First-principles data

Within PBE+D3(BJ), Li2PbGeS4 in I-4 (-3% biaxial strain in the (001) plane, other dimensions held) is found to have a calculated smallest direct gap of 1.549 eV. MgCd3S2Se2 in Cm was studied in HSE06@PBE, where its calculated smallest direct gap equals 1.900 eV. Cd3Zn3S4Se2 in P3m1 was studied in revTPSS, where its calculated smallest direct gap equals 0.838 eV. Within PBEsol, a two-dimensional crystal of InGaS2 is found to have a calculated smallest direct gap of 2.165 eV. Within HSE06, anatase TiO2 in I41/amd is found to have a calculated smallest direct gap of 3.915 eV. In experiments on TiO2 (I41/amd), the smallest direct gap is 3.5 eV (anatase). monoclinic AlNbO4 (+4.5% biaxial strain in the (100) plane) was studied in HSE06@PBE, where its calculated smallest direct gap equals 5.521 eV. CuAu-I AlGaAs2 (+1% uniaxial strain along [100]) was studied in HSE06, where its calculated smallest direct gap equals 1.988 eV. Within PBE0@PBE, CdS in P63/mmc is found to have a calculated smallest direct gap of 2.049 eV. Experiment gives CdS (wurtzite, P63mc) a band gap of 2.45 eV (direct). Within HSE06@PBE, Mg2TlAlBr8 in Cmmm is found to have a calculated smallest direct gap of 2.606 eV. A two-dimensional crystal of NaBiCl4 was studied in LDA+SOC, where its calculated smallest direct gap equals 2.616 eV. Within PBE0@PBE, zinc-blende GeC in F-43m (+3% biaxial strain in the (001) plane) is found to have a calculated smallest direct gap of 4.578 eV. A two-dimensional crystal of SnMgO2 (on the lattice of SnCdO2) was studied in PW91, where its calculated smallest direct gap equals 3.147 eV. SO3 in R-3c was studied in PBE, where its calculated smallest direct gap equals 1.558 eV. Within HSE06@PBE, Zr3Si3N8 in R3 (-4.5% biaxial strain in the (0001) plane, other dimensions held) is found to have a calculated smallest direct gap of 4.174 eV. Within HSE06@PBE, Rh2O3(II)-type In2O3 is found to have a calculated smallest direct gap of 2.159 eV. Experimentally, In2O3 (Ia-3) has a band gap of 2.6 eV. CdZn3Te4 in Amm2 was studied in AM05, where its calculated smallest direct gap equals 1.131 eV. Within HSE06@PBE, BN in P-6m2 is found to have a calculated smallest direct gap of 5.855 eV. Experimentally, BN (hexagonal layered, P63/mmc) has a smallest direct gap of 6.36 eV (film, 300 K, photocurrent excitation spectroscopy). Within r²SCAN, MgZnO2 in R-3m is found to have a calculated smallest direct gap of 3.937 eV. When MgZnO2 (alloy, P63mc) is measured, the band gap is 4.5 eV (film). Within HSE06@PBE, MgCd2Zn3O6 in Cm is found to have a calculated smallest direct gap of 2.106 eV. Within HSE03, NaCuH2S2 in C2 is found to have a calculated smallest direct gap of 3.854 eV. Within PBE, wurtzite CuCl in P63mc (-1% biaxial strain in the (0001) plane) is found to have a calculated smallest direct gap of 0.562 eV. Experiment gives unstrained CuCl (zincblende, F-43m) a band gap of 3.4 eV. Within PBE+D3, In2SeS in P3m1 is found to have a calculated smallest direct gap of 0.494 eV. Within B3LYP, zinc-blende CdSe in F-43m is found to have a calculated smallest direct gap of 1.556 eV. In experiments on CdSe (F-43m), the band gap is 1.7 eV (sphalerite, 300 K, direct). Ge5Si11 in Pm (+1% biaxial strain in the (001) plane) was studied in GLLB-SC, where its calculated smallest direct gap equals 0.946 eV.